First-principles data

| Compound | Space group | System | observed | Functional | Volume [Å³ per atom] |
|---|---|---|---|---|---|
| TiCo | Pm-3m, No. 221 | - | - | MEAM (force field) | 12.5 |
| Tl2MnSnTe4 | I-42m, No. 121 | +1% biaxial strain in the (001) plane | unstrained Tl2MnSnTe4 (I-42m): volume = 31.72 Å³/atom (175 K, diffraction) | MACE-MPA-0 (machine-learned potential) | 34.9 |